When NaCl-type caesium fluoride (+2% isotropic strain within the (001) plane) is calculated with DFT-r2SCAN, the volume is 28.0 Å³ per atom. Experiment gives unstrained CsF (Fm-3m) a volume of 27.11 Å³/atom (diffraction). When SnWS2Se2 (P3m1) is calculated with r2SCAN+rVV10, the density of states within about 0.2 eV of the Fermi level is 0.135 states/eV per atom. We ran DFT-r2SCAN on MnAg$_{2}$C$_{2}$O$_{6}$ (P2$_{1}$/c, monoclinic) and found that its net magnetic moment is 0.00 μB per atom. We ran GFN1-xTB (tight binding) on TiMoSe4 (P-6m2) (remark: doubtful: it relaxed to a cell whose proportions differ from the given one's by over 8%) and found that its density of states within about 0.2 eV of the Fermi level is 0.354 states/eV per atom. We ran DFT-PBE on Hf5S9Se (P3m1) and found that its mean electron effective mass is 0.57 electron masses. We ran PET-OMAD-S (machine-learned potential) on Mg$_{2}$AsI (R3m, rhombohedral) (-3% isotropic strain within the (0001) plane) and found that its volume is 30.1 Å³ per atom. When NbTaLi$_{2}$O$_{6}$ (I4mm, tetragonal) (-0.75% isotropic strain within the (001) plane) is calculated with DFT-PBEsol, the strain normal to the (001) plane is 0.782 %. When HfAl$_{2}$PbO$_{6}$ (P4/mmm, tetragonal) is calculated with r2SCAN+rVV10, the lowest optical phonon at the zone centre (negative if imaginary) is -216.0 cm⁻¹. When Pd$_{3}$Pt$_{3}$GeSi$_{2}$ (Amm2, orthorhombic) (-1.2% isotropic strain within the (001) plane) is calculated with DFT-PBEsol, the volume is 14.4 Å³ per atom. We ran DFT-HSE06 on a freestanding sheet of nickelous oxide (NiO) (biaxial in-plane strain ε = +1%) (remark: doubtful: this k-mesh is coarse for a metal) and found that its work function is 4.99 eV. When Cu$_{2}$CoTi (P4mm, tetragonal) (+1.5% isotropic strain within the (001) plane) is calculated with EAM (force field) (remark: doubtful: it relaxed to a cell whose proportions differ from the given one's by over 8%), the volume is 13.3 Å³ per atom. We ran HSE06@PBE on Al$_{2}$GaN$_{3}$ (Cm, monoclinic) (+1% isotropic strain within the (001) plane) and found that its calculated smallest direct gap is 4.329 eV. Experiment gives Al2GaN3 (alloy, P63mc) a band gap of 4.87 eV (film, optical transmittance and reflectance). We ran PET-OMat-S (machine-learned potential) on ordered Zr$_{0.25}$Ti$_{0.75}$Si (Cmc2$_{1}$, orthorhombic) (+3% isotropic strain within the (100) plane) and found that its energy relative to the unstrained cell is 20.89 meV/atom and its mean in-plane stress, positive in tension is 6.875 GPa. We ran PBE0 on ordered Hf$_{0.25}$Ti$_{0.75}$O$_{2}$ (Imm2, orthorhombic) (remark: doubtful: it includes the strain energy of another functional's geometry) and found that its energy relative to the Cmmm order is -0.636 meV/atom. When AgRe (Pm$\bar{3}$m, cubic) is calculated with DFT-PBE, the formation energy is 1.22 eV per atom. We ran PET-OMat-S (machine-learned potential) on β-LiAl (Fd-3m) (at 2.5 GPa) and found that its volume is 15.2 Å³ per atom. We ran PBE+U on W$_{2}$CrNaO$_{8}$ (P2/c, monoclinic) and found that its lattice constant a is 9.981 Å, its lattice constant b is 5.800 Å, its lattice constant c is 5.083 Å and its β of the conventional cell is 90.80 °. When a freestanding sheet of VHfS$_{3}$Se is calculated with DFT-HSE06 (remark: doubtful: this k-mesh is coarse for a metal), the work function is 5.67 eV. When PtLaMg$_{6}$ (Amm2, orthorhombic) (at 1.5 gigapascals) is calculated with DFT-r2SCAN (remark: doubtful), the density of states at the Fermi level is 0.602 states/eV per atom. When Al$_{2}$NAs (P3m1, trigonal) is calculated with DFT-PBE, the elastic Debye temperature is 451.7 K. We ran HSE06@PBE on Zn$_{3}$MgS$_{3}$Se (Pm, monoclinic) and found that its calculated smallest direct gap is 2.944 eV. We ran DFT-r2SCAN on Ga$_{3}$PdSr (Cmcm, orthorhombic) and found that its volume is 20.1 Å³ per atom. When WCdPb$_{2}$O$_{6}$ (Imm2, orthorhombic) is calculated with DFT-PBEsol, the formation energy is -1.58 eV per atom. When In$_{2}$GaNAs$_{2}$ (I$\bar{4}$m2, tetragonal) is calculated with DFT-PBE, the density is 5.670 g/cm³, the mean distance to the nearest neighbour is 2.375 Å, the lattice constant a is 4.010 Å, the lattice constant c is 16.88 Å and the mean distance from the N site to its 4 nearest neighbours is 2.287 Å. When AlGa$_{5}$N$_{6}$ (Cm, monoclinic) (+4.5% isotropic strain within the (100) plane) is calculated with RPBE, the hole mass (harmonic mean over directions) is 0.356 m_e, the energy relative to the unstrained cell is 47.62 meV/atom and the mean in-plane stress, positive in tension is 13.34 GPa. We ran DFT-r2SCAN on Ga4PAs3 (Pmm2) and found that its formation energy is -0.47 eV per atom. When strontium titanium trioxide (SrTiO$_{3}$) (P4mm, tetragonal) (+1.6% isotropic strain within the (001) plane) is calculated with rigid-ion Morse (force field), the lowest optical phonon at the zone centre (negative if imaginary) is 161.5 cm⁻¹. When Ba3HfTi2O9 (Pmm2) (+0.8% biaxial strain in the (001) plane) is calculated with DFT-r2SCAN, the volume is 13.6 Å³ per atom. We ran PBE0@PBE on alpha-AgSbS2 (C2/c) (-0.75% uniaxial strain along [001]) and found that its calculated smallest direct gap is 2.998 eV. Measurements on unstrained AgSbS2 (miargyrite, C2/c) find a band gap of 1.7 eV. When SnZrHfSe$_{6}$ (P3m1, trigonal) (-1% isotropic strain within the (0001) plane) is calculated with GLLB-SC, the calculated band gap is 0.70 eV. We ran r2SCAN+D3(BJ) on delafossite CuScO$_{2}$ (R$\bar{3}$m, rhombohedral) and found that its lowest optical phonon at the zone centre (negative if imaginary) is 137.6 cm⁻¹, its mean electronic relative permittivity is 5.537, its long-wavelength refractive index (mean over directions) is 2.353 and its birefringence (extraordinary less ordinary index) is -0.193. We ran optB88-vdW on HfTiC2 (R-3m) and found that its volume is 11.4 Å³ per atom.